Calculated properties

compound  space group  system  measured  functional  remark  result
GeGaSbSe  P3m1  -  -  r2SCAN+D3(BJ)  -  lattice constant a 3.956 Å; lattice constant c 8.052 Å; density 5.221 g/cm³; mean distance to the nearest neighbour 2.488 Å
BaTiN₂  P4/nmm  -  -  r2SCAN meta-GGA  -  lowest optical phonon at the zone centre (negative if imaginary) 80.89 cm⁻¹
TiNbSe₄  P2/m  +2% equibiaxial strain in (001)  -  r2SCAN+D3(BJ)  -  density of states within about 0.2 eV of the Fermi level 0.511 states/eV per atom; energy relative to the unstrained cell 7.836 meV/atom; mean in-plane stress, positive in tension 2.825 GPa
MgY₂F₈  C2/m  +1.5% [010] uniaxial strain  -  r2SCAN meta-GGA  without LO-TO splitting  top optical phonon 610 cm-1
Cu₄Sn  I4/m  -1.6% equibiaxial strain in (001)  -  r2SCAN meta-GGA  -  strain normal to the (001) plane 1.960 %
MnGaO₃  P6₃/mmc  -  -  HSE06 hybrid DFT  doubtful: the run may have ended in a false, metastable or unconverged electronic or spin state  density of states within about 0.2 eV of the Fermi level 0.142 states/eV per atom; spin polarisation near the Fermi level 100 %
BaLu₂Se₃  P3̄m1  -  -  HSE06 hybrid DFT  -  theoretical band gap 0.00 eV
TiIrAl  P6̄2m  -  -  optB86b-vdW  -  volume 15.1 Å³/atom
KNaAu₂Te₂  Amm2  -  -  HSE06 hybrid DFT  without LO-TO splitting  top optical phonon 192 cm-1
MgLuNS  P4/mmm  -  -  LAK  -  energy of formation -1.55 eV/atom
Hf2SnN  R3m  -  -  HSE06 hybrid DFT  -  theoretical band gap 0.00 eV
KErPo₂  P6₃/mmc  -  -  r2SCAN meta-GGA  -  net moment 0.70 μB/atom
CaAg2Ge2  I4/mmm  -  -  DFT (PBEsol)  -  phonon-limited resistivity at 300 K 10.8 μΩ cm
Sc₂AuIn  P4/mmm  -  -  SG4  -  volume 20.4 Å³/atom
Na₂Ni₃  C2/m  -  -  SOGGA  -  net moment 0.21 μB/atom
strontium metaniobate (SrNb₂O₆)  C2/m  -  SrNb2O6 (P21/c): band gap 4.18 eV (powder, UV-vis diffuse reflectance absorption edge)  SCAN  -  theoretical band gap 4.02 eV
Ca₆ZrSe₈  Fm3̄m  +1.2% equibiaxial strain in (111)  -  DFT (PBEsol)  without LO-TO splitting  top optical phonon 257 cm-1
SrLaPd₄As₄  Cmmm  -  -  WC  -  density of states within about 0.4 eV of the Fermi level 0.371 states/eV per atom
TiSe₂I₂  C2/m  -  -  HSE06+D3  -  theoretical band gap 1.69 eV
Tl₂SbBi  I4̄2d  -  -  HSE06 hybrid DFT  doubtful: it includes the strain energy of another functional's geometry  energy of formation 0.12 eV/atom
Al4GeHfO10  Amm2  -  -  r2SCAN+D3(BJ)  -  hole mass (harmonic mean over directions) 1.312 m_e
SnGe₄C₇  P3m1  -  -  HSE06 hybrid DFT  -  volume 11.5 Å³/atom
Cs₅AuCl₄  I4/mmm  -  -  HSE06 hybrid DFT  -  theoretical band gap 3.14 eV
NaNb3O8  C2/c  -  NaNb3O8 (Pmmn): volume 14.05 Å³/atom (diffraction)  HISS  -  volume 12.0 Å³/atom
gold (Au)  -  -  volume 16.96 Å³/atom (diffraction)  DFT-LDA  -  volume 16.6 Å³/atom
TaTiWSi₆  Fmm2  -  -  DFT (PBEsol)  -  density of states within about 0.2 eV of the Fermi level 0.268 states/eV per atom; shear modulus (Hill average) 150.1 GPa; Young's modulus (Hill average) 356.5 GPa; Poisson's ratio (Hill average) 0.187; longitudinal speed of sound in a polycrystal 7.104 km/s; transverse speed of sound in a polycrystal 4.406 km/s
CsKBiF₆  P3m1  -  -  SevenNet-0 (machine-learned potential)  -  volume 20.4 Å³/atom
CoNi₃Pd₂  P3m1  -  -  r2SCAN meta-GGA  -  net moment 0.78 μB/atom
Hg₂PtCu₃  P3̄m1  -  -  HSEsol+SOC  -  density of states within about 0.2 eV of the Fermi level 0.249 states/eV per atom
Bi2Sb2S2Te3Se  Cm  -  -  DFT-LDA  doubtful  hole mass (harmonic mean over directions) 0.392 m_e
ordered Ta₀.₅Nb₀.₅Mo₄  Cmmm  (001) biaxial strain, ε∥ = +2%, ε⊥ = 0  -  MACE-MPA-0 (machine-learned potential)  -  energy relative to the unstrained cell 25.00 meV/atom; mean in-plane stress, positive in tension 11.68 GPa
Ga₂NP  P3m1  (101̄0) biaxial strain, ε∥ = +2.4%, ε⊥ = 0  -  DFT-LDA  doubtful: the average over energy may be far from the value at the Fermi level itself, and can even change the other way  density of states within about 0.2 eV of the Fermi level 0.091 states/eV per atom